First-principles data

Within r2SCAN+D4, Cd2ZnHgS2Se2 (R3m) (1 + 1 superlattice) is found to have an average volume per atom of 25 Å³ per atom. Li4In2SbAs (P4/mmm) (1 + 1 superlattice) was studied in PBE+D3, where its average volume per atom equals 19 Å³ per atom. Ti2MoWSe8 (P-6m2) ((2,2) superlattice) was studied in rev-vdW-DF2, where its average volume per atom equals 21 Å³ per atom. HfVAl2Sb2 (F222) was studied in DFT-LDA, where its average volume per atom equals 18 Å³ per atom. InBNSb (R3m) was studied in r2SCAN meta-GGA, where its average volume per atom equals 17 Å³ per atom. IrPt (P-3m1) ((2,2) superlattice) was studied in CHGNet 0.3.0 (machine-learned potential), where its average volume per atom equals 15 Å³ per atom. As measured, PdBr2 (C2/c) has a volume of 27.39 Å³/atom (diffraction). Within vdW-DF-cx, PdBr2 (R-3m) is found to have an average volume per atom of 23 Å³ per atom. Within PET-MAD-S 1.6 (machine-learned potential), TaWMo4 (Cmme) (2 + 2 superlattice) is found to have an average volume per atom of 16 Å³ per atom. Within DFT (PBEsol), AgSn (R-3m) is found to have an average volume per atom of 21 Å³ per atom. Within optB88-vdW, Ni2SnBi (P-3m1) (2 + 2 superlattice) is found to have an average volume per atom of 19 Å³ per atom. Within MACE-MPA-0 (machine-learned potential), Mn6Hg2CN (P4/mmm) is found to have an average volume per atom of 13 Å³ per atom. Within DFT (PBEsol), Ag2CuAuPd2Sn2 (Pm) ((1,1) superlattice) is found to have an average volume per atom of 17 Å³ per atom. CrMo (Cmme) ((2,2) superlattice) was studied in DFT (PBEsol), where its average volume per atom equals 13 Å³ per atom. Ti2AlSb (Pmmm) was studied in DFT-LDA, where its average volume per atom equals 17 Å³ per atom. HfZrGeSiO8 (I-4) ((1,1) superlattice) was studied in DFT (PBE), where its average volume per atom equals 10 Å³ per atom. Li4Ag2BiSb (P-4m2) ((2,2) superlattice) was studied in PET-OMat-S (machine-learned potential), where its average volume per atom equals 19 Å³ per atom. Within DFT (PBEsol), CdMg3Se2S2 (Pm) ((2,2) superlattice) is found to have an average volume per atom of 25 Å³ per atom. CrMoN2 (P63/mmc) was studied in DFT (PBEsol), where its average volume per atom equals 9 Å³ per atom. Within DFT (PBEsol), Zn2STe (P-4m2) is found to have an average volume per atom of 23 Å³ per atom. Within DFT (PBEsol), Pb4GeCSn2 (P-4m2) ((3,3) superlattice) is found to have an average volume per atom of 31 Å³ per atom. Within PET-OMAD-S (machine-learned potential), Hf2ZrTiO8 (P-4m2) ((2,2) superlattice) is found to have an average volume per atom of 11 Å³ per atom. MoWS2Te2 (P3m1) (1 + 1 superlattice) was studied in rev-vdW-DF2, where its average volume per atom equals 22 Å³ per atom. Within SevenNet-0 (machine-learned potential), Sc2Nb2AuAg (Cm) is found to have an average volume per atom of 19 Å³ per atom. In experiments on LaZn2 (Imma), the volume is 23.00 Å³/atom (diffraction). Within r2SCAN meta-GGA, LaZn2 (P6/mmm) is found to have an average volume per atom of 23 Å³ per atom.